| crystal | symmetry | system | measured | functional | remark | result |
|---|---|---|---|---|---|---|
| Ba3Ti2SnO9 | Cmmm | - | - | r2SCAN meta-GGA | - | calculated E_gap 2.62 eV |
| Fe2IrNi | P4/mmm | - | - | GGA-PBE | - | density ρ 11.94 g/cm3; average nearest-neighbour interatomic distance 2.525 Å; unit-cell edge length a 3.017 Å; c 11.08 Å; mean bond length between the Ir site and its 14 nearest neighbours 2.770 Å |
| Mg₈S₇Se | P3m1, trigonal | - | - | PET-OMAD-S (machine-learned potential) | - | formation energy -1.39 eV/atom |
| Fe2CoPdNi4 | C2/m | -0.75% uniaxial strain along [010] | - | GGA-PBE | - | maximum first-shell Pd–neighbour separation r_max 2.567 Å; average transverse strain 0.289 % |
| MgCdZn2O4 | P3m1 | +0.75% biaxial strain in the (11-20) plane | - | SevenNet-l3i5 (machine-learned potential) | - | energy difference ΔE with respect to the unstrained lattice 0.758 meV/atom; average in-plane stress (σxx + σyy)/2 (tensile > 0) 1.230 GPa |
| bcc iron | Im3̄m, cubic | - | saturation moment per atom = 2.22 μB (magnetization) | GGA-PBE | - | magnetic moment 2.19 μB/atom |
| Ni₂HfSnO₆ | R3, rhombohedral | - | - | PET-OMat-S (machine-learned potential) | - | lowest Γ-point phonon frequency excluding acoustic modes (imaginary reported as negative) 126.3 cm-1 |
| Sc₃AlN₄ | C2/m, monoclinic | - | - | r2SCAN meta-GGA | - | calculated min. direct gap 1.728 eV |
| MnN | I-4m2 | - | - | GGA-PBE | - | unit-cell edge length a 3.034 Å; c 4.322 Å; density ρ 5.754 g/cm3; average nearest-neighbour interatomic distance 1.863 Å; minimum first-shell distance around Mn 1.863 Å; maximum first-shell Mn–neighbour separation r_max 1.863 Å |
| RuIrGe | P6₃/mmc, hexagonal | - | - | GGA-PBEsol | - | average volume per atom 13.9 Å³/atom |
| cubic perovskite strontium ferrate(IV) | Pm3̄m, cubic | - | ordered moment = 2.7 μB (perovskite, for Fe, 77 K, helical spin structure) | PW91 | - | DOS within ~0.2 eV of EF 0.209 states/eV per atom; spin polarisation of the electronic states near the Fermi level -25.13 %; maximum site-projected spin moment 2.823 μB |
| CdCl2 | R-3m | - | - | optB88-vdW | - | lowest Γ-point phonon frequency excluding acoustic modes (imaginary reported as negative) 129.5 cm-1 |
| rock-salt NaCl | Fm-3m | - | density = 2.16 g/cm³ (300 K), a = 5.64 Å (cubic) | GGA-PBEsol | - | density ρ 2.198 g/cm3; average nearest-neighbour interatomic distance 2.805 Å; unit-cell edge length a 5.611 Å; mean bond length between the Cl site and its 6 nearest neighbours 2.805 Å |
| Ag₂NiSn | Fm3̄m, cubic | - | - | GGA-PBEsol | - | unit-cell edge length a 6.396 Å; density ρ 9.979 g/cm3; average nearest-neighbour interatomic distance 2.770 Å |
| lead(II) chloride | - | sheet, ε = +1% along the shortest lattice translation, zero transverse strain | - | GGA-PBEsol | - | average nearest-neighbour interatomic distance 2.894 Å; vertical distance between the top and bottom atoms 2.965 Å; minimum first-shell distance around Cl 2.894 Å; maximum first-shell Cl–neighbour separation r_max 2.898 Å |
| wurtzite MgO | P63mc | at 4.5 GPa | MgO (rocksalt, Fm-3m) at ambient pressure: highest zone-centre phonon = 401 cm⁻¹ (powder, IR absorption) | GGA-PBEsol | without LO-TO splitting | maximum zone-center phonon frequency (no LO-TO splitting) 560 cm-1 |
| lead(II) oxide | Pmn2₁, orthorhombic | biaxially strained by +1.5% in the (010) plane | unstrained PbO (P4/nmm): smallest direct gap = 2.84 eV (300 K, optical absorption) | rev-vdW-DF2 | - | calculated min. direct gap 1.865 eV |
| SrCu2Sb2 | P4/nmm | -1% biaxial strain in the (001) plane | - | r2SCAN meta-GGA | - | lattice strain Δd/d0 of the (001) planes 1.007 % |
| Tl3AsO3 | R3m | - | - | r2SCAN meta-GGA | - | formation energy -0.95 eV/atom |
| MoAg | Pmma | - | - | rSCAN | doubtful: it includes the strain energy of another functional's geometry | formation energy 0.53 eV/atom |
| KNa₂Cl₃ | Immm, orthorhombic | +3% [100] uniaxial strain | - | PET-OMAD-S (machine-learned potential) | - | average volume per atom 25.3 Å³/atom |
| Pb2SrZr3O9 | P4/mmm | - | - | HSE06 hybrid DFT | - | calculated min. direct gap 3.999 eV |
| Au₃Sn | Pm3̄m, cubic | - | - | r2SCAN meta-GGA | - | DOS within ~0.2 eV of EF 0.345 states/eV per atom |
| BaFe₂B₂O₇ | Cmcm, orthorhombic | - | - | PBE+U | - | average volume per atom 13.1 Å³/atom |
| MoNi | P4/mmm, tetragonal | - | - | r2SCAN meta-GGA | - | magnetic moment 0.15 μB/atom |
| PbSiCSn | Pmm2, orthorhombic | - | - | GGA-PBEsol | - | formation energy 0.40 eV/atom |
| Li₂VSe₂ | P4̄m2, tetragonal | under +6.75% shear between [001] and [100] | - | GGA-PBEsol | - | DOS within ~0.2 eV of EF 0.457 states/eV per atom; spin polarisation of the electronic states near the Fermi level 94.11 %; maximum site-projected spin moment 2.481 μB; energy difference ΔE with respect to the unstrained lattice 1.923 meV/atom; tangential stress 0.446 GPa |
| BaMgC₂O₆ | R3̄m, rhombohedral | - | - | HSE06@PBE | - | calculated min. direct gap 6.261 eV |
| HfSn3O8 | P-42m | - | - | optB88-vdW | - | calculated min. direct gap 1.827 eV |
| NbRu₂Mo | P4mm, tetragonal | - | - | PET-OMat-S (machine-learned potential) | - | G_Hill 55.60 GPa; VRH Young's modulus 153.6 GPa; elastic stiffness constant C11 263.2 GPa; elastic stiffness constant C12 221.7 GPa; elastic stiffness constant C13 178.0 GPa; elastic stiffness constant C33 268.2 GPa |
| Sn2Si3Ge5 | I-4m2 | - | - | PET-MAD-S 1.6 (machine-learned potential) | - | bulk modulus B 65 GPa |
| AlB₃N₄ | Pmm2, orthorhombic | P = 2 GPa | - | DFT-LDA | doubtful | electron effective mass 0.69 m₀ |